DFT results

When HfTiO4 [Pmn21] is calculated with GGA-PBEsol, the calculated band gap is 3.43 eV. Experiment gives HfTiO4 (orthorhombic, Pbcn) an optical gap of 3.42 eV (film, annealed, indirect allowed transition, XPS Hf:Ti 0.38:0.62, optical absorption).
When the (11-20) surface of wurtzite ZnSe (slab thickness = 8.1 Å) is calculated with GGA-PBEsol, the calculated band gap is 2.02 eV. Experimentally, bulk ZnSe (wurtzite, P63mc) has a band gap of 2.8 eV.
When rhombohedral La2AlPt3 [R-3m] is calculated with PW91, the calculated band gap is 0.00 eV.
When monoclinic Al3GaP2As2 [Pm] is calculated with vdW-DF, the calculated band gap is 1.41 eV.
We ran PBE+D3 on monoclinic InSb3Te6 [Cm] and found that its calculated band gap is 0.00 eV.
When the (11-20) surface of Ba2HF3 [R3m] (4.4 Å film) is calculated with PBE0@PBE, the calculated band gap is 5.03 eV.
When the (11-20) surface of rhombohedral Ti3HfCN3 [R3m] (slab thickness = 4.6 Å) is calculated with r²SCAN, the calculated band gap is 0.00 eV.
We ran HSE on a 2D sheet of GeCrTe3 and found that its calculated band gap is 0.96 eV.
When orthorhombic YNiC2 [Amm2] is calculated with GGA-PBEsol, the calculated band gap is 0.00 eV.
We ran HSE on a 2D sheet of monoclinic TlGa3Ge4Te4 [Cm] (N = 2 layers) (remark: doubtful: the step to a band edge, which was taken from another method's bands, may not hold here) and found that its calculated band gap is 0.52 eV.
We ran PW91 on the (11-20) surface of hexagonal Ir2GaPb [P-6m2] (slab thickness = 7.9 Å) and found that its calculated band gap is 0.00 eV.
We ran BLYP on the (110) surface of zinc-blende InSb [F-43m] (7.0 Å film) and found that its calculated band gap is 0.37 eV. Experimentally, bulk InSb (F-43m) has a band gap of 0.16 eV.